[HSE06] TaSi2 (space group Cmcm), on the lattice of HfSi2: calculated E_gap = 0.0 eV; vs measured: unstrained TaSi2 (P6422): band gap 0 eV (a metal, no gap)
[MN12-SX] AlTe (aluminum monotelluride) (space group R-3m): calculated E_gap = 1.8 eV
[MS1] Rb2NiBr5 (space group I4mm): magnetic moment per atom = 0.1 μ_B/atom
[r2SCAN] BaO6PtW (space group P312): cell volume per atom = 15 Å3/atom
[PET-OMAD-S (machine-learned potential)] Al5As2BiP2 (space group R3m), under biaxial strain of -1% in the (0001) plane (remark: without LO-TO splitting): maximum zone-center phonon frequency (no LO-TO splitting) = 437 cm-1
[LDA] AsCuSeSn (space group R3m): electronic DOS in a window of about ±0.2 eV centered on the Fermi energy = 0.104 states/eV per atom
[LDA] ISe2 (space group C2/m): E_f = -0.2 eV/atom
[PBEsol] Au4SbSn (space group P4mm): cell volume per atom = 20 Å3/atom
[HSE06] GeNiPd (space group P4/nmm): electronic DOS in a window of about ±0.2 eV centered on the Fermi energy = 0.132 states/eV per atom
[r2SCAN] ScSiY (space group I4/mmm): cell volume per atom = 23 Å3/atom
[PBEsol] BiI6K2Li (space group R3) (remark: doubtful): hole effective mass m_h* harmonically averaged over directions = 1.137 mₑ
[PBEsol] SrB2PtO6 (space group R-3), at 2 GPa: cell volume per atom = 11 Å3/atom